Simulation summary

- Zr$_2$Ti$_2$NbN$_5$ (space group Immm), +3% biaxial strain in the (100) plane, other dimensions held: r²SCAN density of states within about 0.2 eV of the Fermi energy 0.413 states/eV per atom, elastic strain energy 36.85 meV per atom, average in-plane normal stress (+ tensile, − compressive) 17.35 GPa
- BaHfCr$_2$O$_7$ (space group Imma): r²SCAN magnetic moment per atom 0.4 μ_B/atom
- zinc-blende Si$_{0.5}$Ge$_{0.5}$: GW (G₀W₀@LDA) theoretical E$_g$ 1.0 eV [measured: Si0.5Ge0.5 (alloy, amorphous): optical gap 1.45 eV (film, hydrogenated a-Si,Ge:H, about 50 at.% Ge, glow discharge, Tauc plot)]
- mercury(I) fluoride (space group I4/mmm): LDA atomic volume 17 Å^3/atom [measured: volume 18.25 Å³/atom (diffraction)]
- Cs2CuCoF6 (space group Fm-3m): GGA-PBEsol density of states within about 0.2 eV of the Fermi energy 1.094 states/eV per atom, degree of spin polarisation around E$_F$ -52.13 %, maximum spin magnetic moment on a single atom 2.650 μB
- defect chalcopyrite cadmium gallium telluride (space group I$\bar{4}$): GGA-PBE m$_e$* 0.11 mₑ
- CuAlTi$_2$O$_6$ (space group R3): rigid-ion Morse (force field) lowest zone-centre optic mode frequency (negative when imaginary) 102.4 cm-1
- ordered Sn$_{0.0625}$Ge$_{0.5625}$Si$_{0.375}$ (space group P3m1), +1% uniaxial strain along [0001]: GFN1-xTB (tight binding) atomic volume 24 Å^3/atom
- sillimanite (Al2SiO5) (space group Pnma), +0.8% biaxial strain in the (100) plane: GGA-PBEsol theoretical E$_g$ 4.9 eV [measured: unstrained Al2SiO5 (Pnma): band gap 9.1 eV (single crystal, XPS valence edge plus core-level electron energy loss onset)]
- strontium peroxide (space group I4$_1$/amd): revPBE (remark: doubtful) density of states within about 0.4 eV of the Fermi energy 0.526 states/eV per atom
- MgAs2O6 (space group P-421m): GGA-PBEsol mass per unit volume 5.031 g/cm3, mean nearest-neighbour distance 1.799 angstrom, lattice parameter a 4.487 angstrom, c-axis length 8.858 angstrom
- SnCdTe2 (space group R-3m): PET-OMat-S (machine-learned potential) atomic volume 31 Å^3/atom